{"compound": "Mg2RuGa", "space_group": "P6_3/mmc", "system": "(10-10) slab, 3.7 Å film", "method": "r2SCAN+SOC", "remark": "doubtful: it includes the strain energy of another functional's geometry", "surface energy γ [J m-2]": 1.3}
{"compound": "CsCl-type LiPb", "system": "silver-for-lead substitution, 1 in 16", "method": "HSE06", "remark": "doubtful", "ΔE_sub [eV]": 0.2}
{"compound": "RhZn2Ga", "space_group": "P2_1/m", "system": "(010) slab, 8.3 Å film", "method": "PBEsol", "calculated bandgap energy [eV]": 0.0}
{"compound": "Co2PtSi2", "system": "(100)-oriented film, about 13 Å thick (on the ordered crystal's own axes), with Ni for the outermost Co", "method": "PBEsol", "DOS within ~0.2 eV of EF [states/eV per atom]": 0.652}
{"compound": "Ca2Pd3Ga", "space_group": "R-3m", "system": "tantalum-for-calcium substitution, 25% Ta", "method": "r2SCAN+SOC", "DOS within ~0.4 eV of EF [states/eV per atom]": 0.595}
{"compound": "FrSnTe3", "space_group": "P-1", "method": "r2SCAN", "formation energy [eV atom⁻¹]": -0.6}
{"compound": "Mg3TaPd4", "space_group": "P4/mmm", "method": "MACE-MPA-0 (machine-learned potential)", "isotropic shear modulus μ (Hill approximation) [GPa]": 50.20, "Hill-averaged Young's modulus [GPa]": 131.1, "C11 [GPa]": 177.0, "C12 [GPa]": 65.46, "C13 [GPa]": 93.54, "C33 [GPa]": 153.2}
{"compound": "CsCuF3", "space_group": "P4/mbm", "system": "(100) slab, 6.4 Å film", "method": "PBEsol", "remark": "doubtful", "surface energy γ [J m-2]": 0.2}
{"compound": "B2 NiMn", "system": "zinc-for-manganese substitution, 25% Zn", "method": "PBEsol", "lattice parameter a [Å]": 2.858, "mean dopant–neighbour distance over the 8 closest atoms [Å]": 2.475, "relative change in mean atomic volume [%]": -1.145}
{"compound": "V2Pt3Zn", "space_group": "P4/mmm", "system": "(110) slab, 7.7 Å film", "method": "PET-OMat-S (machine-learned potential)", "surface energy γ [J m-2]": 2.2}
{"compound": "HfO2", "space_group": "C2/m", "system": "(001) surface, 8.1 Å film", "method": "HSE06", "VBM depth below vacuum [eV]": 9.3}
{"compound": "Cd3ZnO4", "space_group": "Pmn2_1", "system": "gold-for-zinc substitution, 1 in 4", "measured": "undoped Cd3ZnO4 (alloy, Fm-3m): optical gap 2.8 eV", "method": "HSE06", "calculated largest eigenvalue gap in the neighborhood of the Fermi level [eV]": 0.780, "calculated HOMO-LUMO gap [eV]": 0.780, "total spin moment ms of the cell [μ_B]": 1, "largest local spin magnetic moment μ_spin [μ_B]": 0.352}
{"compound": "TaCo4Al5", "space_group": "P4/mmm", "system": "(110) slab, 4.0 Å film", "method": "WC", "remark": "doubtful: it includes the strain energy of another functional's geometry", "surface energy γ [J m-2]": 2.5}
{"compound": "Hf4Nb2C3N3", "space_group": "P2/m", "system": "neutral carbon interstitial, 24-atom cell, from the pure elements", "method": "r2SCAN+D3(BJ)", "remark": "doubtful: it includes the strain energy of another functional's geometry", "formation energy [eV]": 5.1}
{"compound": "BaAgCrTe3", "space_group": "P2_1/m", "method": "PBEsol", "isotropic shear modulus μ (Hill approximation) [GPa]": 20.72, "Hill-averaged Young's modulus [GPa]": 53.19, "largest local spin magnetic moment μ_spin [μ_B]": 3.093, "Voigt-Reuss-Hill Poisson ratio ν_VRH": 0.284, "polycrystalline longitudinal sound velocity [km s⁻¹]": 3.164, "transverse wave speed cT in a polycrystalline solid [km s⁻¹]": 1.739}
{"compound": "In2Ga4Te3S3", "system": "2D slab", "method": "HSEsol", "remark": "doubtful", "VBM depth below vacuum [eV]": 6.0}